{"formula": "Re2O7", "sg": "P212121", "experiment": "a = 5.448, b = 12.508, c = 15.196 Å (diffraction, on the paper's own axes)", "xc": "HSE06 hybrid DFT", "remark": "it relaxed far from the starting structure", "a-axis lattice constant [Å]": 5.537, "cell length b [Å]": 12.934, "lattice constant c [Å]": 16.411}